Simulation summary

According to hybrid DFT (HSE06), CdHg2ZnTe4 (I-4) (+1.6% biaxial strain in the (001) plane) has a mean atomic volume of 34.0 Å³ per atom.

At the TM level, tetragonal AuCuBi2O2Se2 (#115) shows a mean atomic volume of 17.8 Å³ per atom.

According to DFT (LDA), tetragonal UPdSb2 (#129) (remark: not the ground state) has a mean atomic volume of 21.3 Å³ per atom.

According to r²SCAN+rVV10, monoclinic PdSBr (#12) has a mean atomic volume of 22.8 Å³ per atom.

According to OFR2, trigonal SrCaAu2Si2 (#164) has a mean atomic volume of 22.8 Å³ per atom.

When unstrained CoFe (Pm-3m) is measured, the volume is 11.66 Å³/atom (diffraction). According to PET-OMat-S (machine-learned potential), B2 CoFe ((110) in-plane biaxial strain of +4.5%) has a mean atomic volume of 12.1 Å³ per atom.

At the PET-OMAD-S (machine-learned potential) level, Ta2Nb2MoP5 (P-6m2) (P-6m2 order with 20% unlike pairs) shows a mean atomic volume of 15.2 Å³ per atom.

As measured, C5H4N2O3S2 (P-1) has a volume of 11.38 Å³/atom (293 K, diffraction). According to HSE06+D3, C5H4N2O3S2 (P-1) has a mean atomic volume of 11.2 Å³ per atom.

At the DFT (PBEsol) level, monoclinic GaAl3N2As2 (#8) ((010) in-plane biaxial strain of -1%) shows a mean atomic volume of 15.4 Å³ per atom.

At the DFT (r2SCAN) level, monoclinic TaWV2C4 (#12) shows a mean atomic volume of 9.9 Å³ per atom.

According to DFT (r2SCAN), orthorhombic Ag2HgSiS4 (#31) ((001) in-plane biaxial strain of -1.5%) has a mean atomic volume of 22.0 Å³ per atom.

According to optPBE-vdW, orthorhombic HgAg4 (#71) has a mean atomic volume of 19.1 Å³ per atom.